Calculated properties

According to GW (G₀W₀@r2SCAN), Ba2GeO6Si in P21, #4 has a theoretical smallest direct gap of 6.725 eV.

According to DFT (r2SCAN), AsNiY in P63/mmc, #194 has a volume of 18 Å³/atom.

According to DFT-PBEsol, Ge7Si3Sn2 in P3m1, #156 (remark: doubtful: two programs disagree under PBEsol) has an elastic constant C11 of 128.4 GPa, a Poisson's ratio (Hill average) of 0.226 and a Vickers hardness (empirical estimate) of 6.568 GPa.

According to DFT (r2SCAN), AgGaSe2 in P-4m2, #115 (uniaxial strain ε = +0.8% along [110]) has a mean transverse strain of -0.328 %.

At the DFT-PBEsol level, Ga3AlAsSb3 in P3m1 shows a density of states within about 0.2 eV of the Fermi level of 0.039 states/eV per atom.

At the hybrid DFT (HSE06) level, AgInMnZn in P4mm, #99 (remark: doubtful: it relaxed to a cell whose proportions differ from the given one's by over 8%) shows a density of states within about 0.2 eV of the Fermi level of 0.284 states/eV per atom, a spin polarisation near the Fermi level of -14.25 % and a largest spin moment on one atom of 4.278 μB.

At the B1WC level, Cd3S5SeZn3 in P3m1, #156 shows a theoretical smallest direct gap of 2.160 eV.

According to DFT-PBEsol, In2Al5As4P3 in R3m (+1% biaxial strain in the (0001) plane, other dimensions held) (remark: doubtful) has a static permittivity of 12.

At the DFT (r2SCAN) level, HgTlAlSeTe3 in P1 shows a theoretical smallest direct gap of 0.752 eV.

At the r2SCAN+D3(BJ) level, 4Ha-Se2Ta ((0001) biaxial strain, ε = -2%) shows a volume of 21 Å³/atom. Experiment gives unstrained Se2Ta (P63/mmc) a volume of 21.67 Å³/atom (diffraction).

According to DFT-PBEsol, AuH5K2 in I4mm, #107 has a bulk modulus of 15 GPa.

According to hybrid DFT (HSE06), CrW4 in I4/m, #87 (remark: without LO-TO splitting) has a top optical phonon of 305 cm-1.

At the WC level, PdTaZn2 in P4/mmm, #123 shows a density of states within about 0.2 eV of the Fermi level of 0.398 states/eV per atom and a mean Fermi velocity of 5.472 10⁵ m/s.

According to DFT (r2SCAN), CdGaInSe2Te2 in C2, #5 has a mean distance from Ga to its 4 nearest neighbours of 2.528 Å and a mean distance from In to its 4 nearest neighbours of 2.712 Å.

At the DFT-PBEsol level, La2O3 in Pnma, #62 shows a lowest optical phonon at the zone centre (negative if imaginary) of 40.55 cm⁻¹, a mean electronic relative permittivity of 5.186 and a long-wavelength refractive index (mean over directions) of 2.277. Measurements on La2O3 (P-3m1) find an electronic permittivity of 4 (from refractive index squared). Measurements on La2O3 (phase not stated) find a refractive index of 1.88 (at 525 nm, approximate, for 500-550 nm).

At the DFT-PBEsol level, BaLi2AgZn in I4mm shows a theoretical band gap of 0.0 eV.